BLYP+D3 predicts that CsRbMg$_{2}$Br$_{3}$I$_{3}$ (P$\bar{6}$m2, hexagonal) has a computed E$_{g}$ of 3.32 eV.
PBE gives the Mg$_{2}$ZnO$_{3}$ (010) surface (Immm, orthorhombic) (film thickness 4.3 Å) a computed E$_{g}$ of 2.25 eV.
Measurements on bulk ZrO2 (P21/c) find a band gap of 5.5 eV. HSE06@PBE gives the monoclinic ZrO$_{2}$ (001) surface (film thickness 10.6 Å) a computed E$_{g}$ of 5.81 eV.
r2SCAN+rVV10 gives the (10-10) surface of NbSiC2 (P63mc) (13.8 Å film) a computed E$_{g}$ of 0.00 eV.
Experimentally, Nb2O5 (phase not stated) has a band gap of 3.4 eV (n-type). PBEsol predicts that Nb$_{2}$O$_{5}$ (Pmmn, orthorhombic) has a computed E$_{g}$ of 2.18 eV.
As measured, bulk CsI3 (Pnma) has a band gap of 1.79 eV (single crystal). HSE06@PBE predicts that the (001) surface of CsI3 (Pnma) (15.1 Å film) has a computed E$_{g}$ of 2.76 eV.
PBEsol predicts that the BaSb$_{2}$ (010) surface (C2/m, monoclinic) (film thickness 12.9 Å) has a computed E$_{g}$ of 0.00 eV.
HSE06@PBE predicts that an ultrathin sheet of WSTe (R3m, rhombohedral) (1 layer thick) has a computed E$_{g}$ of 1.82 eV.
PBE0@PBE predicts that the CdZn$_{2}$Te$_{3}$ (11$\bar{2}$0) surface (P3m1, trigonal) (film thickness 6.5 Å) has a computed E$_{g}$ of 2.89 eV.
PBE gives the diamond-cubic Ge (001) surface (H-capped slab of thickness 4.3 Å) a computed E$_{g}$ of 2.05 eV.
PBEsol predicts that NiGe (Pmmn, orthorhombic) has a computed E$_{g}$ of 0.00 eV.
HSE06@PBE gives the AlTaO$_{4}$ (001) surface (P2/c, monoclinic) (film thickness 9.9 Å) a computed E$_{g}$ of 4.82 eV.